Computed values

Task: estimate the GW (G0W0 from PBE) result for NaCl-type TlBr.
Answer: calculated band gap 3.09 eV
Measurements on TlBr (CsCl type, Pm-3m) find a band gap of 2.68 eV.

Task: estimate the BKS (force field) result for alpha-quartz SiO2 ((0001)-plane biaxial strain: -2.4%).
Answer: cell volume per atom 12.2 Å^3/atom
When unstrained SiO2 (P3221) is measured, the volume is 12.57 Å³/atom (diffraction).